Computed values

formula  symmetry  system  expt.  functional  remark  volume [Å³/atom]
TaNbC2  P4/mmm  -  -  DFT-PBEsol  -  11.0
Rb<sub>2</sub>PtF<sub>6</sub>  P-3m1  -  -  DFT-PBE  -  17.8
Ga<sub>2</sub>AlAs<sub>3</sub>  I-4m2  +3% biaxial strain in the (001) plane  -  DFT-PBE  -  24.4
SnGeSi<sub>6</sub>  P-42m  -  -  rev-vdW-DF2  -  22.5
AlB<sub>2</sub>N<sub>3</sub>  Amm2  at 3 GPa  -  rev-vdW-DF2  -  9.5
WRuIr2  Pmm2  +1% uniaxial strain along [001]  -  DFT-PBE  -  14.6
Cu<sub>2</sub>ScAlO<sub>4</sub>  P-6m2  -  -  DFT-PBEsol  -  11.3
α-LiAlO2  R-3m  +2.4% biaxial strain in the (0001) plane  unstrained LiAlO2 (P41212): volume 10.52 Å³/atom (diffraction)  rigid-ion Morse (force field)  -  8.2
2H-WSe<sub>2</sub>  P6<sub>3</sub>/mmc  -  volume 20.15 Å³/atom (diffraction)  DFT (LDA)  -  19.5
SiO<sub>2</sub>  P6<sub>2</sub>22  -1% biaxial strain in the (10-10) plane  unstrained SiO2 (P6222): volume 13.23 Å³/atom (diffraction)  rigid-ion Morse (force field)  -  13.7
KBa<sub>3</sub>V<sub>4</sub>O<sub>12</sub>  Pmmm  -  -  PBE+U  -  12.4
TiTa<sub>5</sub>Ru<sub>6</sub>  P2/m  -  -  MACE-MPA-0 (machine-learned potential)  -  15.8
TiCu  P-6m2  -  TiCu (P4/mmm): volume 14.08 Å³/atom (diffraction)  DFT-PBEsol  -  13.8
ErGa<sub>2</sub>  P6/mmm  -  volume 20.66 Å³/atom (diffraction)  DFT-r2SCAN  doubtful: it relaxed to a cell whose proportions differ from the given one's by over 8%  21.3
CoPt  Pm-3m  -  CoPt (P4/mmm): volume 13.34 Å³/atom (diffraction)  DFT-PBEsol  -  13.1
B<sub>2</sub>Al<sub>3</sub>AsSb<sub>4</sub>  Imm2  -  -  MACE-MPA-0 (machine-learned potential)  -  23.7